First-principles data

Formula; Symmetry; Functional; Result; lab value
Li2ZrWO6; R3; DFT-HSE06; computed least direct gap 4.80 eV; -
barium ruthenium oxide Ba₃RuO₆; P2₁/c; DFT-HSE06; "computed least direct gap 1.36 eV; computed band gap with spin-orbit coupling 1.35 eV"; -
wolframite-type MgWO4; P2/c; r2SCAN+rVV10; computed least direct gap 3.88 eV; optical gap 4.17 eV (at an unstated temperature, by ultraviolet–visible spectroscopy, on a sample made by solid-state reaction)
CdGeN₂ (cadmium germanium nitride); Pna2₁; DFT-HSE06; "computed least direct gap 2.27 eV; computed band gap with spin-orbit coupling 2.26 eV"; -